DFT results

With r²SCAN+D3(BJ)-ATM, we obtain for KLiGeF6 (space group P312) a me* of 0.71 m0. With r2SCAN, we obtain for ZrNi6P4 (space group P-6m2) a density of states N(E) averaged over approximately EF ± 0.4 eV of 0.549 states/eV per atom. Calculations on CsLuSeTe (space group R3m) with PET-OMat-S (machine-learned potential) yield an enthalpy of formation of -1.50 eV per atom. With PET-MAD-S 1.6 (machine-learned potential), we obtain for Sn5S2Se2Te (space group R3m) a bulk modulus of 29 GPa. With GFN1-xTB (tight binding), we obtain for B2NP (space group P-4m2) (biaxially strained by +1.6% in the (001) plane) a volume per atom of 9.1 Å3/atom. Calculations on SrYSi2 (space group Amm2) with LDA yield a density of states N(E) averaged over approximately EF ± 0.4 eV of 0.585 states/eV per atom and an enthalpy of mixing ΔH_mix from the Cmcm end members YSi and SrSi of 99.95 meV/atom. Calculations on Lu2AuCuGe2 (space group P3m1) (with the lattice vectors of Y2AuCuGe2) with AM05 yield a calculated band-gap energy of 0.00 eV. Calculations on InGaPSb (space group Pmm2) (+1.5% uniaxial strain parallel to [100]) with HSE06 yield a volume per atom of 27.3 Å3/atom. Calculations on B7P4Sb3 (space group R3m) with PBEsol yield a bulk modulus of 133 GPa. With r2SCAN, we obtain for HfSi3C4 (space group P-4m2) (with the lattice vectors of TiSi3C4) (remark: doubtful) an ε∞ (isotropic average) of 8.559 and an orientationally averaged refractive index in the long-wavelength limit of 2.925. With revTPSS, we obtain for Mg3Zn2O5 (space group R-3m) (at 4 GPa) a calculated lowest direct bandgap of 3.061 eV. With r2SCAN, we obtain for ordered HfGe0.25Sn0.75 (space group P-43m) a calculated band-gap energy of 0.17 eV. Calculations on strontium monoxide (SrO) (space group P4/nmm) with B3LYP yield a calculated band-gap energy of 5.43 eV. In the lab, SrO (Fm-3m) shows a band gap of 5.8 eV. Calculations on rhombohedral BiAlO3 (biaxially strained by +1.6% in the (11-20) plane) with PBEsol yield an E_strained − E_unstrained of 4.563 meV/atom and a mean in-plane stress σ∥ (positive = tensile) of 4.034 GPa. Calculations on alpha-PbO2-type germanium(IV) oxide (biaxially strained by +0.75% in the (001) plane) with r2SCAN yield an E_strained − E_unstrained of 1.497 meV/atom and a mean in-plane stress σ∥ (positive = tensile) of 3.454 GPa. Calculations on Mg2ZnCdPt2O8 (space group Imm2) with HSE06 yield a calculated band-gap energy of 2.71 eV. Calculations on zinc-blende boron monophosphide (space group F-43m) ([001] axis strained by -3.6%, remaining dimensions unchanged) with r2SCAN yield an avg. NN distance rNN of 1.939 Å, a minimum first-shell coordination distance d_min of B of 1.939 Å and a first-shell B bond distance (max.) of 1.939 Å. Calculations on TaCrIr10 (space group C2/m) with HSE06 yield an enthalpy of formation of -0.31 eV per atom. With rigid-ion Morse (force field), we obtain for high-temperature hexagonal barium aluminum oxide (+3% uniaxial strain parallel to [0001]) a volume per atom of 15.0 Å3/atom. Experiment gives unstrained BaAl2O4 (P6322) a volume of 14.82 Å³/atom (diffraction). Calculations on GdTaSbO (space group P4/nmm) with r2SCAN yield a density of states N(E) averaged over approximately EF ± 0.2 eV of 0.541 states/eV per atom, a spin polarisation of the electronic states near the Fermi level of 27.36 % and a maximum site-projected spin moment of 6.751 μB. With PBEsol, we obtain for SnGe6S3Te4 (space group Cm) a volume per atom of 24.1 Å3/atom. With SevenNet-0+D3(BJ) (machine-learned potential), we obtain for SrMgSb (space group I4/mmm) (pressurized to 8 GPa) (remark: without LO-TO splitting) a maximum zone-center phonon frequency (no LO-TO splitting) of 237 cm^-1. With SevenNet-l3i5 (machine-learned potential), we obtain for ordered Zr3In0.5Ga0.5 (space group Pm-3) (remark: without LO-TO splitting) a maximum zone-center phonon frequency (no LO-TO splitting) of 169 cm^-1. With SevenNet-0 (machine-learned potential), we obtain for SrHOBr (space group P63mc) a lowest Γ-point phonon frequency excluding acoustic modes (imaginary reported as negative) of 33.87 cm^-1.